With LDA, we obtain for NiFe (P4/nmm) (relaxed from Cmme) (remark: doubtful: it includes the strain energy of another functional's geometry) an energy relative to the P4/nmm phase of 0.36 meV/atom. Calculations on Mn4InAlB4 (Cmmm) (spins ferromagnetic) with AM05 (remark: doubtful: it includes the strain energy of another functional's geometry) yield a ΔEf of -0.38 eV/atom. Calculations on In2Ga3P5 (I-4m2) with PBE yield a calculated Eg (direct) of 0.916 eV. When Ga0.6In0.4P (alloy, F-43m) is measured, the band gap is 1.85 eV (approximate; 30-35 nm film made by In ion implantation of GaP(111) and annealing). Calculations on MgZn2O3 (P3m1) with HSE06@PBE yield a calculated Eg (direct) of 2.998 eV. Experiment gives MgZn2O3 (alloy, P63mc) a band gap of 3.99 eV (film, optical transmission). With EAM (force field), we obtain for CoCu2Al (R-3m) (remark: without LO-TO splitting) an ω_max(Γ) of 284 cm⁻¹. Calculations on NaZn2BO3F2 (R32) (P = 5 GPa) with SevenNet-0 (machine-learned potential) yield a cell volume per atom of 11.9 Å^3/atom. With HSE06@PBE, we obtain for an ultrathin sheet of ZrS2 (biaxial in-plane strain ε = +3%) an E_vac − E_VBM of 7.42 eV. Calculations on Y2ScAlN4 (R3m) (R3m chemical order, 30% hetero-pairs) with PBEsol yield a density of 5.284 g cm⁻³, a mean nearest-neighbor separation of 2.263 Å, a length of lattice vector a of 3.251 Å and a lattice constant c of 63.00 Å. With rev-vdW-DF2, we obtain for β-SnSe (Cmcm) (-3% uniaxial strain along [100]) (remark: doubtful: the gap is so narrow that the bands may be crossed or inverted) a calculated Eg (direct) of 0.324 eV. Experimentally, unstrained SnSe (orthorhombic layered Pmcn, Pnma) has a smallest direct gap of 1.05 eV (300 K, polarised white-light reflection/transmission). With MS2, we obtain for a sheet of GeSb2Te4 (remark: doubtful) an E_vac − E_VBM of 5.08 eV. Calculations on InSc3N4 (P-6m2) ([11-20]–[0001] shear strain: +1.5%) with r²SCAN+D3(BJ) yield an average electron effective mass of 0.29 m_0. Calculations on Co2NiSi6 (P-3m1) (-3.6% biaxial strain in the (0001) plane, other dimensions held) with GFN1-xTB (tight binding) yield a strain-induced change in total energy of 41.42 meV/atom and an average in-plane stress (tensile positive) of -14.55 GPa. Calculations on Li2PbWO6 (P4/m) with HSE06 yield a calculated energy gap of 1.48 eV. Calculations on PbSrTi2O6 (P4/mmm) with SevenNet-0 (machine-learned potential) yield a cell volume per atom of 12.4 Å^3/atom. Calculations on BaCaHf2O6 (Amm2) with MACE-MPA-0 (machine-learned potential) yield a minimum optical phonon frequency ω_min at the Γ point (imaginary modes negative) of -85.26 cm⁻¹. With PBE0@PBE, we obtain for Rb2SnO2 (P212121) (ε_biax = -1% in the (001) plane) a calculated energy gap of 3.82 eV.